tetragonal Pt2ZnNb (space group P4/mmm) by TM => density of states N(E) averaged over approximately EF ± 0.4 eV 0.866 states/eV per atom, excess enthalpy over a mechanical mixture of P4/mmm NbPt and P4/mmm ZnPt 259.2 meV per atom
B2 ruthenium aluminide (space group Pm-3m), +1% biaxial strain in the (110) plane by GGA-PBEsol => V/N 13 A^3/atom [experiment: unstrained RuAl (Pm-3m): volume = 13.39 Å³/atom (diffraction)]